Simulation summary

## Ga3Ir2Fe (space group P4/mmm)
DFT-LDA results
atomic volume: 12.8 Å³ per atom

## Mn2Ru2PtNi3 (space group C2/m)
GGA-PBEsol results
atomic volume: 12.3 Å³ per atom

## NaLiVF6 (space group P312)
r²SCAN results
atomic volume: 11.1 Å³ per atom

## scandium sesquioxide (Sc2O3) (space group P6_3mc), pressurized to 12 GPa
GGA-PBEsol results
atomic volume: 10.6 Å³ per atom
measured: Sc2O3 (Ia-3) at ambient pressure: volume = 11.89 Å³/atom (296 K, diffraction)

## ScAg5As (space group P4/mmm)
r²SCAN results
atomic volume: 19.3 Å³ per atom

## V2Re2Mo3 (space group C2/m)
SCAN+rVV10 results
atomic volume: 14.5 Å³ per atom

## ScIrCo2 (space group P4/mmm)
r²SCAN results
remark: doubtful: a missing or small moment may come from starting with too little spin, or none
atomic volume: 13.1 Å³ per atom

## PtZr2HfSe8 (space group P2/m)
PET-OMat-S+D3(BJ) (machine-learned potential) results
atomic volume: 23.2 Å³ per atom